With PBE+D3(BJ), we obtain for LiAgCl2 in R-3m, no. 166 (remark: without LO-TO splitting) a highest optical phonon frequency at Γ of 295 cm⁻¹.

With DFT (LDA), we obtain for ordered HfS1.75Se0.25 in P3m1, no. 156 ((0001) biaxial strain, ε = -0.75%) a direction-averaged hole mass mh (harmonic mean) of 0.604 m₀.

Calculations on rutile SnO2 in P42/mnm (+2% biaxial strain in the (001) plane) with MACE-MPA-0 (machine-learned potential) yield an energy relative to the unstrained structure of 7.907 meV atom⁻¹ and a ⟨σ∥⟩ (tension positive) of 4.912 GPa.

With DFT (LDA), we obtain for PbCdH4 in P4/mmm a mean atomic volume of 11.8 Å³/atom.

Calculations on W3ZrSi5 in Cm with DFT (PBEsol) yield a mean atomic volume of 14.8 Å³/atom.

With DFT (LDA), we obtain for CoPtNi in Imm2, no. 44 ((001) biaxial strain, ε = +2%) a magnetization M of 0.93 μB/atom.

Calculations on FeB2SnO6 in P-1, no. 2 with PBE+U yield a max. atomic spin moment ms of 3.770 μ_B.

Calculations on Nb4Al3C6 in P63/mmc with DFT (PBE) yield a DOS near EF (about ±0.4 eV) of 0.220 states/eV per atom.

With DFT (PBE), we obtain for Cs2SnBrClI4 in I4mm, no. 107 a mean atomic volume of 45.3 Å³/atom.

With DFT (r2SCAN), we obtain for Cu2NiSn in F-43m, no. 216 a mean atomic volume of 13.5 Å³/atom. Experimentally, Cu2NiSn (Fm-3m) has a volume of 13.26 Å³/atom (diffraction).

With DFT (PBEsol), we obtain for Fe7Pt8Ni in Cmmm, no. 65 ((001) biaxial strain, ε = -1%) a mean atomic volume of 13.2 Å³/atom.

With rSCAN, we obtain for hexagonal diamond tin in P63/mmc, no. 194 (remark: doubtful) a DOS near EF (about ±0.2 eV) of 0.023 states/eV per atom.

Calculations on NaNdS2 in R-3m, no. 166 ((0001) biaxial strain, ε = +1%) with revPBE yield a max. atomic spin moment ms of 3.132 μ_B.

With rev-vdW-DF2, we obtain for brucite MgH2O2 in P-3m1 a direction-averaged hole mass mh (harmonic mean) of 1.292 m₀, a polycrystalline shear modulus in the Voigt-Reuss-Hill approximation of 42.36 GPa, a modulus of elasticity (Hill average) of 101.2 GPa, an elastic constant C11 of 166.2 GPa and an elastic constant C12 of 46.44 GPa. Experiment gives it a shear modulus of 33.4 GPa (Brillouin elastic constants), a C11 of 156.7 GPa (brucite, trigonal, single crystal, 300 K, Brillouin scattering) and a C12 of 44.4 GPa (brucite (CdI2-type, trigonal), single crystal, 300 K, Brillouin spectroscopy).

With DFT (PBEsol), we obtain for stranskiite (CuZn2As2O8) ((010) biaxial strain, ε = +1.5%) a max. atomic spin moment ms of 0.595 μ_B, an energy relative to the unstrained structure of 1.979 meV atom⁻¹ and a ⟨σ∥⟩ (tension positive) of 1.898 GPa.

With hybrid DFT (HSE06), we obtain for a freestanding sheet of CoNiBr4 a max. atomic spin moment ms of 2.626 μ_B.

Calculations on Ga2NP in P3m1 (-2% biaxial strain in the (0001) plane) with DFT (PBE) yield a unit-cell parameter a of 3.484 Å, a c of 5.955 Å, a ρ_calc of 4.894 g/cm³, a mean NN distance of 2.075 Å, a smallest first-neighbour distance of nitrogen of 1.976 Å and a maximum distance from N to its first-shell neighbors of 2.090 Å.

Calculations on Li3InF6 in Fm-3m, no. 225 with GLLB-SC yield a me* of 0.85 m₀.

Calculations on R8 silicon in R-3, no. 148 with spline MEAM (force field) (remark: doubtful: this method may have relaxed the cell to another structure than the given one) yield a bulk modulus of 213 GPa. Experiment gives Si (R-3) a bulk modulus of 108 GPa (Si-XII (r8), pressure derivative fixed at 5, compression).

Calculations on TaNbAsP in Imm2 with DFT (PBE) yield a formation enthalpy of -0.80 eV atom⁻¹.

With MACE-MPA-0 (machine-learned potential), we obtain for β-yttrium disilicate in C2/m, no. 12 (uniaxially strained by +0.8% along [001]) a mean atomic volume of 13.5 Å³/atom. Experimentally, unstrained Y2Si2O7 (C2/m) has a volume of 12.91 Å³/atom (100 K, diffraction).

Calculations on δ-tantalum nitride with PW91 (remark: without LO-TO splitting) yield a highest optical phonon frequency at Γ of 376 cm⁻¹.

Calculations on AsAlO3 in R3m, no. 160 (at p = 4.5 GPa) with DFT (PBE) yield a mean atomic volume of 11.2 Å³/atom.

With DFT (PBEsol), we obtain for Cu4In3AlO8 in C2/m, no. 12 ((001) biaxial strain, ε = +0.75%) a mean atomic volume of 12.8 Å³/atom.